Calculated properties

Compound, Space group, Method, Remark, Cell volume per atom [Å^3/atom], observed
tetragonal Fe2B, I4/mcm, PBE0, -, 9.4, volume 9.24 Å³/atom (diffraction)
rhombohedral CsGeBr3, R3m, AM05, -, 36.5, -
Be4B, P4/nmm, MS2, -, 7.8, volume 8.00 Å³/atom (diffraction)
half-Heusler MnPtSn, -, HSE06+D3, D3 may have made this false, 19.6, volume 20.48 Å³/atom (diffraction)
B27-TiB, -, PBE0, -, 10.4, volume 10.67 Å³/atom (diffraction)
wurtzite MgTe, -, LDA, -, 32.3, volume 33.00 Å³/atom (diffraction)
alpha-Mn3O4, -, r2SCAN, -, 11.2, volume 11.16 Å³/atom (diffraction)
Sr3Cu2Sc2O5S2, I4/mmm, HSEsol, -, 14.9, volume 15.42 Å³/atom (diffraction)
CdI2-type GeI2, P-3m1, PBEsol, -, 35.2, GeI2 (P-6m2): volume 32.94 Å³/atom (diffraction)
zinc-blende ZnSe, F-43m, "PBEsol, at 300 K with vibrations, on the crystal relaxed again in that", -, 22.5, volume 22.55 Å³/atom (diffraction)
Heusler LiPd2Ge, Fm-3m, HSE06+D3, -, 12.9, -
Cu2ZnSnS4, I-4, vdW-DF2, -, 22.4, "volume 20.02 Å³/atom (293 K, diffraction)"
Heusler Co2MnSn, -, vdW-DF-cx, -, 12.9, volume 13.57 Å³/atom (diffraction)
eta-AuSn4, Ccce, r2SCAN, -, 25.6, AuSn4 (Aea2): volume 24.84 Å³/atom (diffraction)
phenacite-type Li2MoO4, -, HSE06, -, 13.6, "volume 13.49 Å³/atom (150 K, diffraction)"
LiOH, P4/nmm, HSE06, -, 9.4, volume 9.08 Å³/atom (diffraction)
β-UO3, P21, HSEsol, -, 15.0, UO3 (Pm-3m): volume 18.06 Å³/atom (diffraction)
Cs2Hg3S4, Ibam, HSE06, -, 30.4, "volume 29.19 Å³/atom (293 K, diffraction)"
K2SiO3, P21/c, SCAN, -, 16.5, volume 16.80 Å³/atom (diffraction)
GdPt, Pnma, r2SCAN, -, 22.8, volume 22.25 Å³/atom (diffraction)
tetragonal CsAuI3 perovskite, I4/mmm, RPBE, -, 53.7, "volume 41.49 Å³/atom (297 K, diffraction)"
CeCu2Si2, I4/mmm, vdW-DF-cx, -, 16.0, "volume 16.59 Å³/atom (198 K, diffraction)"
ZnBr2, I41/acd, PBE, it relaxed far from the starting structure, 36.5, volume 29.42 Å³/atom (diffraction)
Ir2S3, Pbcn, AM05, -, 15.4, -